Computed values

1. VCoGe$_{2}$ in #129: MS1 computed band gap 0.00 eV
2. AsOF in #9: DD-RSH-CAM computed band gap 7.72 eV
3. C$_{18}$H$_{19}$Br$_{2}$FeN$_{6}$O$_{3}$S$_{2}$ in #9: RS-DDH computed band gap 2.62 eV
4. Zr$_{3}$Pd$_{4}$In$_{2}$ in #164, at 6 GPa: PBEsol computed band gap 0.00 eV
5. InAl$_{4}$P$_{4}$Sb in #160: HSE06 computed band gap 0.91 eV
6. WPt$_{2}$Se$_{4}$STe in #8: HSE06 computed band gap 0.00 eV
7. TaPtS$_{3}$Se in #156: HSE06 computed band gap 0.00 eV
8. BeSn$_{2}$HgSe$_{4}$ in #10: HSE06 computed band gap 0.00 eV
9. LaHfNO2 in I212121, at 2.5 GPa: optB88-vdW computed band gap 2.45 eV [observed: LaHfNO2 (Pnma) at ambient pressure: band gap 3.35 eV]
10. CuBiW$_{2}$O$_{8}$ in #1, at 5 GPa: sX-LDA computed band gap 2.13 eV [observed: CuBiW2O8 (P1) at ambient pressure: band gap 1.97 eV (powder, band-edge photoluminescence)]
11. YNi$_{2}$In in #194: SCAN computed band gap 0.00 eV
12. Al$_{2}$PAs in #160, -1.6% biaxial strain in the (10-10) plane: PBEsol computed band gap 1.10 eV
13. bcc SF$_{6}$ in #229, at 8 GPa: HSE06+D3 computed band gap 9.61 eV
14. Mg2CdHgSeTe3 in Pm: HSE06 computed band gap 1.76 eV
15. HfZrV$_{2}$S$_{4}$Se$_{4}$ in #12: PBEsol+DMFT computed band gap 0.00 eV
16. C$_{6}$H$_{6}$N$_{4}$O$_{2}$ in #2: HISS computed band gap 4.65 eV
17. Ti$_{15}$Al$_{6}$Bi$_{2}$As in #69: HSE06 computed band gap 0.00 eV
18. Ba$_{2}$PtHgN in #123: HISS computed band gap 0.00 eV
19. Zr$_{5}$SnN$_{8}$ in #216: GLLB-SC computed band gap 2.50 eV
20. Au$_{6}$InSb in #25, +3% uniaxial strain along [100]: HISS+SOC computed band gap 0.00 eV
21. Mg2MnN3 in P-1, -2% uniaxial strain along [001]: PBEsol (remark: doubtful: the gap is so narrow that the bands may be crossed or inverted) computed band gap 0.11 eV
22. Na$_{2}$BaSrB$_{2}$O$_{6}$ in #12, C2/m order with 60% unlike pairs: PBE0-1/3 computed band gap 7.08 eV
23. SO$_{2}$ in #41, -2% uniaxial strain along [010]: evGW0@r2SCAN computed band gap 7.42 eV
24. Fe$_{2}$Rh$_{8}$Zn$_{2}$SnPb$_{3}$ in #139, +1.6% uniaxial strain along [001], other dimensions held: HSE06 computed band gap 0.00 eV